First-principles data

Compound; Space group; System; experimental value; Theory; Remark; Result
orthorhombic Se2Ti; Pbcn; -; -; DFT (PBEsol); doubtful; density of electronic states g(E) within roughly 0.4 eV on either side of the Fermi level 0.414 states/eV per atom
monoclinic Hf2MoSe8Zr; C2/m; -; -; r²SCAN+rVV10; "not the ground state; doubtful: two programs disagree under rVV10"; "density of electronic states g(E) within roughly 0.4 eV on either side of the Fermi level 0.292 states/eV per atom; max. atomic spin moment ms 1.705 μ_B"
monoclinic Sc6SiSn2Te3; C2/m; external pressure of 0.5 GPa; -; HSE06 hybrid DFT; -; density of electronic states g(E) within roughly 0.4 eV on either side of the Fermi level 0.165 states/eV per atom
B2 MnNi; Pm-3m; -; -; vdW-DF-cx; -; "density of electronic states g(E) within roughly 0.4 eV on either side of the Fermi level 0.759 states/eV per atom; near-EF spin polarization -45.88 %; max. atomic spin moment ms 3.559 μ_B"
Re5S6Se4; Cm; -; -; rev-vdW-DF2; -; density of electronic states g(E) within roughly 0.4 eV on either side of the Fermi level 0.392 states/eV per atom
ZnGaSnBi3; C2; -; -; r²SCAN+SOC; -; density of electronic states g(E) within roughly 0.4 eV on either side of the Fermi level 0.153 states/eV per atom
monoclinic CoNi2Pt6Zn3; C2/m; using the Mg3Pt6CoNi2 cell parameters; -; PBEsol+SOC; -; "density of electronic states g(E) within roughly 0.4 eV on either side of the Fermi level 0.897 states/eV per atom; max. atomic spin moment ms 1.888 μ_B; largest orbital moment magnitude on any atom 0.127 μ_B"
Nb5Mn; P4/mmm; -; -; HSE03; -; density of electronic states g(E) within roughly 0.4 eV on either side of the Fermi level 0.832 states/eV per atom
ZrTi2N3; P4/nmm; -; -; r²SCAN+SOC; -; density of electronic states g(E) within roughly 0.4 eV on either side of the Fermi level 0.391 states/eV per atom
NbVW; P-3m1; -; -; TPSS; -; density of electronic states g(E) within roughly 0.4 eV on either side of the Fermi level 1.109 states/eV per atom
orthorhombic C4SiTiV2; Pmm2; -; -; AM05; -; "density of electronic states g(E) within roughly 0.4 eV on either side of the Fermi level 0.465 states/eV per atom; energy relative to the composition-weighted average of TiSi3C4 and TiV3C4 in their Pmm2 forms 71.79 meV/atom"
Fe3CoB2; Fmm2; -; -; r2SCAN meta-GGA; -; "density of electronic states g(E) within roughly 0.4 eV on either side of the Fermi level 0.529 states/eV per atom; near-EF spin polarization -53.63 %; highest Γ-point phonon frequency of the simulation cell 581.5 cm^-1; max. atomic spin moment ms 2.602 μ_B; energy relative to the composition-weighted average of Fe2B and Co2B in their I4/mcm forms -5.580 meV/atom"
tetragonal AlBi5In4; I-4; -; -; r²SCAN+D3(BJ)-ATM; -; density of electronic states g(E) within roughly 0.4 eV on either side of the Fermi level 0.071 states/eV per atom
A15 Nb3Pt; Pm-3n; -; -; r2SCAN meta-GGA; -; density of electronic states g(E) within roughly 0.4 eV on either side of the Fermi level 1.054 states/eV per atom
monoclinic GeMoSi3V; Cm; -; -; DFT (PBEsol); -; "density of electronic states g(E) within roughly 0.4 eV on either side of the Fermi level 0.339 states/eV per atom; Hill shear modulus 153.2 GPa; aggregate Young's modulus Y (VRH) 362.5 GPa; highest Γ-point phonon frequency of the simulation cell 401.3 cm^-1; energy relative to the composition-weighted average of VMoSi4 and VMoGe4 in their C2/m forms 17.22 meV/atom; Poisson's ratio (Hill) 0.183"
cubic AuHf6Sn; Pm-3; -; -; HSE06 hybrid DFT; -; "density of electronic states g(E) within roughly 0.4 eV on either side of the Fermi level 0.577 states/eV per atom; highest Γ-point phonon frequency of the simulation cell 225.5 cm^-1"
monoclinic S2ScY; Cm; -; -; DFT (PBEsol); -; "density of electronic states g(E) within roughly 0.4 eV on either side of the Fermi level 0.344 states/eV per atom; highest Γ-point phonon frequency of the simulation cell 349.3 cm^-1"
monoclinic HfIr2Sc; C2/m; -; -; DFT (PBEsol); -; density of electronic states g(E) within roughly 0.4 eV on either side of the Fermi level 0.525 states/eV per atom
monoclinic C3GePbSi2Sn; Cm; -; -; vdW-DF3-opt1; -; density of electronic states g(E) within roughly 0.4 eV on either side of the Fermi level 0.115 states/eV per atom
triclinic HfRh2Ta; P-1; -; -; MS0; -; density of electronic states g(E) within roughly 0.4 eV on either side of the Fermi level 0.598 states/eV per atom
cubic AuIn8Ni3; Pm-3m; -; -; DFT-LDA; -; density of electronic states g(E) within roughly 0.4 eV on either side of the Fermi level 0.413 states/eV per atom
tetragonal BLa2NiZn; P4/mmm; -; -; SCAN+rVV10; -; density of electronic states g(E) within roughly 0.4 eV on either side of the Fermi level 0.736 states/eV per atom
tetragonal CTiV; I-42d; -; -; HSE12s; -; density of electronic states g(E) within roughly 0.4 eV on either side of the Fermi level 0.387 states/eV per atom
orthorhombic IrRhVZn; Imm2; -; -; vdW-DF2; -; density of electronic states g(E) within roughly 0.4 eV on either side of the Fermi level 0.773 states/eV per atom
tetragonal CSn13; I-4m2; -; -; vdW-DF2; -; density of electronic states g(E) within roughly 0.4 eV on either side of the Fermi level 0.292 states/eV per atom
tetragonal Ge4SiSn5; I-4; -; -; optB86b-vdW; -; "density of electronic states g(E) within roughly 0.4 eV on either side of the Fermi level 0.064 states/eV per atom; energy relative to the composition-weighted average of Ge9Si and Sn9Si in their I-4 forms 25.75 meV/atom"
tetragonal MnPb2; I4/mcm; -; -; DFT (PBEsol); not the ground state; "density of electronic states g(E) within roughly 0.4 eV on either side of the Fermi level 0.768 states/eV per atom; near-EF spin polarization -28.12 %; Hill shear modulus 26.44 GPa; aggregate Young's modulus Y (VRH) 66.42 GPa; C11 77.28 GPa; C12 25.78 GPa"
monoclinic CoCuTa10; C2/m; -; -; DFT (PBEsol); -; "density of electronic states g(E) within roughly 0.4 eV on either side of the Fermi level 0.778 states/eV per atom; near-EF spin polarization -1.70 %; Hill shear modulus 67.87 GPa; aggregate Young's modulus Y (VRH) 183.7 GPa; highest Γ-point phonon frequency of the simulation cell 192.5 cm^-1; max. atomic spin moment ms 0.685 μ_B"
L12 CoNi3; Pm-3m; -; CoNi3 (alloy, Fm-3m): ordered moment 1.9 μB (for Co, neutron diffuse scattering); r2SCAN meta-GGA; -; "density of electronic states g(E) within roughly 0.4 eV on either side of the Fermi level 1.009 states/eV per atom; near-EF spin polarization -74.74 %; max. atomic spin moment ms 1.946 μ_B"
monoclinic Sb3SeTe2Y6; C2/m; -; -; OFR2; -; "density of electronic states g(E) within roughly 0.4 eV on either side of the Fermi level 0.387 states/eV per atom; energy relative to the composition-weighted average of Y2SbTe and Y2SbSe in their P4/mmm forms -3.097 meV/atom"
orthorhombic BaGe2NiRu; F222; -; -; HSE06 hybrid DFT; -; density of electronic states g(E) within roughly 0.4 eV on either side of the Fermi level 0.246 states/eV per atom
tetragonal Ca8LiPd3; P422; -; -; HSE06 hybrid DFT; -; density of electronic states g(E) within roughly 0.4 eV on either side of the Fermi level 0.566 states/eV per atom